CaMn<sub>2</sub>I<sub>6</sub> (space group P-31m), S dopant on an I site (SI), 1 out of 18 | vdW-DF-C09 | total magnetization of the cell: 29 μ_B | highest spin moment of any atom: 4.457 μ_B
Pt<sub>3</sub>NiCuAl<sub>3</sub> (space group R3), neutral Al vacancy (VAl), 32-atom supercell | DFT-r2SCAN | electronic density of states near the Fermi level (within about 0.4 eV): 0.386 states/eV per atom
TiNb2Al2 (space group P4/mbm), neutral H interstitial, 30-atom cell, from the pure elements | r2SCAN+SOC | formation energy: -1.02 eV
Ba3NiO4 (space group R-3c), Re substituting for Ni, 1 in 4 | DFT-r2SCAN | total magnetization of the cell: 7 μ_B | highest spin moment of any atom: 1.305 μ_B
SnSi<sub>3</sub>C<sub>2</sub>Ge<sub>2</sub> (space group Fmm2), (1 1 0) face, 4.9 Å thick film | DFT-HSE06 (remark: doubtful: it includes the strain energy of another functional's geometry) | surface formation energy: 0.54 J/m^2
tetragonal Cs4RbCuO2Se (space group P4/mmm), potassium-on-rubidium substitution, on 1 of 4 sublattice sites | DFT-r2SCAN | unit-cell edge length a: 5.909 Å | unit-cell parameter c: 9.018 Å | average distance from the impurity site to the 2 nearest atoms: 2.626 Å | relative change in volume per atom: -0.508 %
MgTi<sub>2</sub>Ir<sub>2</sub>, (101)-cut slab, slab thickness of about 11 Å, indexed in the ordered cell, Ir atoms nearest the surface replaced with Ru | DFT-HSE06 | electronic density of states near the Fermi level (within about 0.2 eV): 0.424 states/eV per atom
TaIrSi (space group Pnma) | DFT-r2SCAN | unit-cell edge length a: 6.399 Å | cell parameter along the b axis: 3.782 Å | unit-cell parameter c: 7.275 Å [experiment: a = 6.381, b = 3.787, c = 7.268 Å (diffraction, on the paper's own axes)]